Computed values

We ran an optimally tuned hybrid with spin-orbit coupling on monoclinic ZnLi2B2O5 [P21] and found that its calculated band gap E_g is 8.16 eV.

We ran DFT-HSE06 on tetragonal Ba4P2S [I-42d] and found that its calculated band gap E_g is 1.90 eV.

When hexagonal potassium lithium sulfide (KLiS) [P63/mmc] is calculated with DFT-HSE06, the calculated band gap E_g is 3.83 eV.

We ran DFT-HSE06 on tetragonal sodium thallium indium telluride (Na2TlInTe4) [I-4] and found that its calculated band gap E_g is 1.64 eV.

When tetragonal erbium iron silicide (ErFeSi) [P4/nmm] is calculated with DFT-PBE (remark: 4f levels left out), the calculated band gap E_g is 0.00 eV.

We ran DFT-HSE06 on tetragonal bismuth titanium oxide (Bi2TiO5) [I4mm] and found that its calculated band gap E_g is 3.00 eV.

We ran DFT-HSE06 on BiCdO2I [Cmcm] and found that its calculated band gap E_g is 2.37 eV. As measured, BiCdO2I (alloy, I4/mmm) has a band gap of 2.52 eV (nanostructure, optical absorption edge).

When NaLaCu2P2 [P-3m1] is calculated with DFT-r2SCAN, the calculated band gap E_g is 0.00 eV.

When rhombohedral RhTeI [R3m] is calculated with DFT-HSE06, the calculated band gap E_g is 0.82 eV.

When monoclinic cesium thallium oxide (CsTlO2) [C2/c] is calculated with HSE06+D3, the calculated band gap E_g is 2.25 eV.

When LiLu2NbO6 [R3] is calculated with DFT-HSE06, the calculated band gap E_g is 5.66 eV.

We ran DFT-r2SCAN on monoclinic rubidium potassium iron oxide (Rb4K2Fe2O5) [C2/m] and found that its calculated band gap E_g is 1.84 eV.

We ran r2SCANh on tetragonal sodium indium fluoride (NaInF4) [I41/amd] and found that its calculated band gap E_g is 5.67 eV.

We ran DFT-HSE06 on orthorhombic LaSbSe [Pnma] and found that its calculated band gap E_g is 0.00 eV.

When monoclinic sodium nickel tin oxide (Na6Ni3Sn7O20) [P21/m] is calculated with r2SCAN+U, the calculated band gap E_g is 2.50 eV.

We ran DFT-HSE06 on cubic cesium potassium yttrium chloride (Cs2KYCl6) [Fm-3m] and found that its calculated band gap E_g is 6.52 eV.

We ran r2SCAN+U on monoclinic lithium iron chromium oxide (Li2FeCrO4) [C2/m] and found that its calculated band gap E_g is 1.51 eV.

We ran r2SCAN+U on ilmenite-type MnCoO3 and found that its calculated band gap E_g is 1.51 eV.

We ran DFT-r2SCAN on monoclinic lithium iron oxide (Li4Fe6O11) [C2/m] and found that its calculated band gap E_g is 1.41 eV.

We ran DFT-HSE06 on tetragonal lithium aluminum niobium oxide (Li2AlNbO5) [P4/nmm] and found that its calculated band gap E_g is 5.18 eV.

We ran DFT-HSE06 on tetragonal indium rhenium oxide (InReO4) [I41/a] and found that its calculated band gap E_g is 2.59 eV.

When tetragonal NbCs2OF5 [I4mm] is calculated with DFT-HSE06, the calculated band gap E_g is 6.33 eV.

When monoclinic RhSr2SbO6 [P21/c] is calculated with DFT-HSE06, the calculated band gap E_g is 2.06 eV.

When Ba3Nb2S8 [R-3m] is calculated with DFT-PBE, the calculated band gap E_g is 1.92 eV.